Simulation summary

When the magnesium vanadium oxide MgV<sub>2</sub>O<sub>5</sub> (space group Cmcm) is calculated with r²SCAN, the cell parameter a is 3.666 Å, the b-axis length is 10.01 Å and the length of lattice vector c is 10.99 Å. In experiments on it, a = 3.692 Å (X-ray diffraction, on the paper's own axes). We ran GGA-PBEsol on a silicon substitutional on germanium in full-Heusler FeCo<sub>2</sub>Ge (1 in every 8 substituted) and found that its cell parameter a is 5.638 Å, its average of the 8 shortest interatomic distances from the doping site is 2.407 Å and its volume change per atom is -0.669 %. When cesium hexabromouranate(IV) (Cs₂UBr₆) (space group No. 225) is calculated with GGA-PBEsol, the cell parameter a is 11.00 Å. As measured, it has a = 11.07 Å (X-ray powder diffraction). When a potassium substitutional on strontium (next to 5 F and 4 O) in Sr<sub>2</sub>MnO<sub>3</sub>F (space group P4/nmm) (doped with 25% potassium) is calculated with r²SCAN (remark: not the ground state), the cell parameter a is 3.846 Å, the length of lattice vector c is 12.87 Å, the average of the 9 shortest interatomic distances from the doping site is 2.736 Å and the volume change per atom is -1.547 %. When Mn substituting for Pt (site 3 of 3) in Fe4Pt5Ni (space group P4/mmm) (10% Mn) is calculated with r²SCAN, the cell parameter a is 2.708 Å, the length of lattice vector c is 18.72 Å, the average of the 12 shortest interatomic distances from the doping site is 2.714 Å and the volume change per atom is -0.119 %. When K substituting for Cs in Cs2WClBr5 (space group I4mm) (1 in 8) is calculated with r²SCAN, the cell parameter a is 7.555 Å, the length of lattice vector c is 10.61 Å, the average of the 12 shortest interatomic distances from the doping site is 3.709 Å and the volume change per atom is -1.376 %. We ran r²SCAN on Ru substituting for W in Ba2WO5 (space group Pnma) (1 in 4) and found that its cell parameter a is 7.394 Å, its b-axis length is 5.742 Å, its length of lattice vector c is 11.51 Å, its average of the 6 shortest interatomic distances from the doping site is 1.940 Å and its volume change per atom is -0.528 %. We ran r²SCAN on a tin substitutional on cadmium in cadmium indium oxide CdIn<sub>2</sub>O<sub>4</sub> (space group I4<sub>1</sub>/amd) (1 in every 4 substituted) and found that its cell parameter a is 6.539 Å, its length of lattice vector c is 9.237 Å, its average of the 4 shortest interatomic distances from the doping site is 2.231 Å and its volume change per atom is 1.419 %. We ran r²SCAN on a zirconium substitutional on scandium in La-Sc-Zn compound La<sub>3</sub>ScZn<sub>4</sub> (space group P4/mmm) (1 in every 4 substituted) and found that its cell parameter a is 3.571 Å, its length of lattice vector c is 15.11 Å, its average of the 8 shortest interatomic distances from the doping site is 2.850 Å and its volume change per atom is -0.322 %. When a zinc substitutional on tellurium in β-TeO<sub>3</sub> (1 in every 8 substituted) is calculated with r²SCAN, the cell parameter a is 4.950 Å, the length of lattice vector c is 13.14 Å, the average of the 6 shortest interatomic distances from the doping site is 2.023 Å and the volume change per atom is 0.720 %. We ran GGA-PBEsol on the potassium yttrium chloride K<sub>3</sub>YCl<sub>6</sub> (space group R-3) and found that its cell parameter a is 7.755 Å and its length of lattice vector c is 18.45 Å. We ran r²SCAN on a silicon substitutional on phosphorus (site 3 of 4) in InAl<sub>6</sub>P<sub>4</sub>As<sub>3</sub> (space group R3m) (1 in every 12 substituted) and found that its cell parameter a is 3.979 Å, its length of lattice vector c is 68.45 Å, its average of the 4 shortest interatomic distances from the doping site is 2.467 Å and its volume change per atom is 0.498 %. We ran r²SCAN on a gallium substitutional on nickel in nickel cobalt sulfide NiCo<sub>2</sub>S<sub>4</sub> (space group I4<sub>1</sub>/amd) (1 in every 4 substituted) and found that its cell parameter a is 6.629 Å, its length of lattice vector c is 9.378 Å, its average of the 4 shortest interatomic distances from the doping site is 2.279 Å and its volume change per atom is 2.682 %. When Na substituting for Mo in VMoO5 (space group P4/n) (1 in 4) is calculated with GGA-PBEsol, the cell parameter a is 6.775 Å, the length of lattice vector c is 4.026 Å, the average of the 4 shortest interatomic distances from the doping site is 2.172 Å and the volume change per atom is -3.724 %. We ran r²SCAN on a platinum substitutional on rhodium in L21 Rh<sub>2</sub>CuSn (1 in every 16 substituted) and found that its cell parameter a is 6.162 Å, its average of the 8 shortest interatomic distances from the doping site is 2.691 Å and its volume change per atom is 0.393 %. We ran rev-vdW-DF2 on an iron substitutional on germanium in GeSb<sub>2</sub>Te<sub>4</sub> (space group R3m) (1 in every 4 substituted) and found that its cell parameter a is 4.221 Å, its length of lattice vector c is 42.15 Å, its average of the 3 shortest interatomic distances from the doping site is 2.664 Å and its volume change per atom is -2.245 %.